PET-MAD-S 1.6 (machine-learned potential) predicts that In3AlAs3N (space group R3m) has a ΔE_f of -0.30 eV per atom.

M06-HF predicts that Cu2SnSTeSe (space group P21) has a calculated E_g of 5.68 eV.

SevenNet-l3i5 (machine-learned potential) gives Mn2CoGa (space group F-43m) (under biaxial strain of +0.8% in the (111) plane) a strain-induced change in total energy of 0.852 meV atom⁻¹ and an average in-plane stress (tensile positive) of 1.366 GPa.

r²SCAN gives MgCdZn2O4 (space group P-42m) a calculated E_g of 1.29 eV.

HSE predicts that SiO2 (space group C2) (-1.5% uniaxial strain along [100]) has a calculated direct gap E_g,dir of 7.558 eV. Experiment gives unstrained SiO2 (P42/mnm) an optical gap of 8.75 eV (single crystal, 290 K, optical absorption threshold).

r²SCAN predicts that Ru2Al3 (space group I4/mmm) (-2% uniaxial deformation along [100]) has a minimum optical phonon frequency ω_min at the Γ point (imaginary modes negative) of 149.6 1/cm.

MACE-MPA-0 (machine-learned potential) predicts that TiMo2Pt (space group P42/mmc) has a ΔE_f of -0.34 eV per atom.

DFT-LDA predicts that Heusler Co2MnSb (space group Fm-3m) (at 1.5 GPa) (remark: without LO-TO splitting) has an ω_max(Γ) of 248 1/cm.